Simulation summary

Compound  Space group  System  Theory  Remark  Result  observed
ordered CaZr0.5Ti0.5O3  P4/mmm  -  PBEsol+U  -  calculated smallest valence-to-conduction band gap at the same k-point 2.386 eV  -
molybdenum trioxide  Cc  -  DFT-HSE06  -  calculated smallest valence-to-conduction band gap at the same k-point 3.506 eV; median of the optical transition energies 6.034 eV  MoO3 (orthorhombic alpha-MoO3, Pnma): smallest direct gap 3.2 eV (nanostructure, diffuse reflectance spectroscopy)
polar orthorhombic zirconia  -  -3% biaxial strain in the (010) plane  DFT-HSE06  -  calculated smallest valence-to-conduction band gap at the same k-point 5.869 eV; directional harmonic mean hole mass ⟨1/mh*⟩⁻¹ 1.994 m_e; energy relative to the unstrained structure 27.11 meV atom⁻¹; direction-averaged in-plane stress σip (positive for tension) -12.81 GPa  unstrained ZrO2 (monoclinic, P21/c): smallest direct gap 5.3 eV (electron energy loss spectroscopy)
ordered Sc2Si0.5Ge0.5O5  I-4m2  +3% shear strain between [110] and [001]  DFT-HSE06  -  calculated smallest valence-to-conduction band gap at the same k-point 4.604 eV; energy relative to the unstrained structure 3.214 meV atom⁻¹; stress in shear 2.674 GPa  -
tin carbide  P6_3/mmc  -  DFT-HSE06  -  calculated smallest valence-to-conduction band gap at the same k-point 0.726 eV  -
21H-silicon carbide  P3m1  +2% biaxial strain in the (0001) plane  r²SCAN+D3(BJ)  -  calculated smallest valence-to-conduction band gap at the same k-point 3.101 eV  unstrained SiC (3C, F-43m): smallest direct gap 6.0 eV (298 K)
ordered Hf0.5Zr0.5S0.25Se1.75  P3m1  on the lattice of Hf2Ti2SSe7  r²SCAN+rVV10  doubtful: the gap is so narrow that the bands may be crossed or inverted  calculated smallest valence-to-conduction band gap at the same k-point 1.129 eV  -
Ba4Bi2Se  I4/mmm  -  rSCAN  -  calculated smallest valence-to-conduction band gap at the same k-point 0.615 eV  -